When a neutral vacant cobalt site (VCo) in CoZnSnO4 (No. 74) (28-atom cell) is calculated with r2SCAN, the mean outward shift of the defect site's first shell of neighbours is 0.148 Å and the largest shift of a host atom is 0.192 Å.
When anti-Ruddlesden-Popper Sr4Sb2O (I4/mmm) is calculated with PBEsol+D3(BJ), the mean electron mass is 0.20 electron masses.
When RbAu2AsS4 (I222) is calculated with TPSS (remark: doubtful), the mean electron mass is 0.70 electron masses.
We ran r2SCAN on arsenopyrite-type FeAsSe and found that its energy of formation is -0.3 eV per atom.
We ran r2SCAN on a (010) film of RbCo3O6 (about 13 Å thick (on the ordered crystal's own axes)) and found that its work function is 5.6 eV.
We ran PBEsol on K2PtI6 (P4/mnc) and found that its lattice constant a is 7.381 Å and its lattice constant c is 11.87 Å. As measured, K2PtI6 (P4/mnc) has a = 7.717, c = 11.454 Å (diffraction).
When the (100) facet of ordered W0.25Mo0.75C (No. 31) (7.2 Å film) is calculated with HSE06 (remark: doubtful: it includes the strain energy of another functional's geometry), the surface energy is 3.9 J/m².
When RhAl3 (No. 194) is calculated with WC, the density of states within about 0.2 eV of the Fermi level is 0.211 states/eV per atom.
We ran r2SCAN-L on BC2V6 (No. 148) and found that its energy of formation is -0.4 eV per atom.
When the (101) surface of anatase TiO2 (I41/amd) (10.5 Å film) is calculated with HSE06, the calculated band gap is 4.2 eV. In experiments on bulk TiO2 (anatase, I41/amd), the band gap is 3.2 eV.
When the (100) surface of Hf2Zn (I4/mmm) (9.6 Å film) is calculated with PET-OMat-S (machine-learned potential), the surface energy is 1.8 J/m².
When the (100) surface of LaCuIn3 (I4mm) (9.0 Å film) is calculated with r2SCAN (remark: doubtful), the density of states within about 0.2 eV of the Fermi level is 0.551 states/eV per atom.